Simulation summary

Q: What does r²SCAN+D3(BJ) give for NbW3Se7Te [P3m1] (remark: without LO-TO splitting)?
A: The highest optical phonon frequency at Γ is 320 cm-1.

Task: estimate the HSE06 result for GeNb2GaSb2 [P-4m2] (remark: without LO-TO splitting).
Answer: highest optical phonon frequency at Γ 250 cm-1

Task: estimate the r2SCAN result for Ti3MnFe2 [P4/mmm] (at 4 GPa) (remark: without LO-TO splitting).
Answer: highest optical phonon frequency at Γ 384 cm-1

Q: What does r2SCAN give for GaAl2B2N5 [R3m] (remark: without LO-TO splitting)?
A: The highest optical phonon frequency at Γ is 1199 cm-1.

Q: What does PBEsol give for RbY2AgS4 [P-6m2] (remark: without LO-TO splitting)?
A: The highest optical phonon frequency at Γ is 314 cm-1.

Q: What does r2SCAN give for NaLuO2 [P6_3/mmc] (at 4 GPa) (remark: without LO-TO splitting)?
A: The highest optical phonon frequency at Γ is 537 cm-1.

In the lab, MgSiO3 (R-3) at ambient pressure shows a highest zone-centre phonon of 802 cm⁻¹ (powder, 293 K, Raman spectroscopy).
Task: estimate the PBEsol result for MgSiO3 [R3c] (at 3 GPa) (remark: without LO-TO splitting).
Answer: highest optical phonon frequency at Γ 848 cm-1

Q: What does PBEsol give for CdHg2Zn2S5 [R3m] (remark: without LO-TO splitting)?
A: The highest optical phonon frequency at Γ is 332 cm-1.

Task: estimate the r2SCAN result for AlGa3N2P2 [P3m1] (on the lattice of AlGa3N2As2) (remark: doubtful: differences from other cells or methods may come from unequal k-meshes, smearings or other settings; without LO-TO splitting).
Answer: highest optical phonon frequency at Γ 609 cm-1

In experiments on BaMoO4 (I41/a), the highest zone-centre phonon is 892 cm⁻¹ (spontaneous Raman).
Q: What does PET-OMAD-S (machine-learned potential) give for BaMoO4 [I4_1/amd] (remark: without LO-TO splitting)?
A: The highest optical phonon frequency at Γ is 898 cm-1.

Task: estimate the r2SCAN result for ordered Ga0.25Al0.75N [C2/m] (-1% biaxial strain in the (001) plane) (remark: without LO-TO splitting).
Answer: highest optical phonon frequency at Γ 765 cm-1

Q: What does HSEsol give for Cr2Mn3Al [P4/mmm] (remark: without LO-TO splitting)?
A: The highest optical phonon frequency at Γ is 449 cm-1.

Task: estimate the PBEsol result for ScAgCd2 [Fm-3m] (-0.8% biaxial strain in the (111) plane) (remark: without LO-TO splitting).
Answer: highest optical phonon frequency at Γ 220 cm-1

Q: What does PBEsol give for Sr2PdAgN [P4/mmm] (remark: without LO-TO splitting)?
A: The highest optical phonon frequency at Γ is 683 cm-1.

Task: estimate the r2SCAN result for CoPt3 [Pm-3m] (remark: without LO-TO splitting).
Answer: highest optical phonon frequency at Γ 199 cm-1

Q: What does r2SCAN give for CsAgHfF6 [P312] (+2.25% shear strain between [1-100] and [11-20]) (remark: without LO-TO splitting)?
A: The highest optical phonon frequency at Γ is 577 cm-1.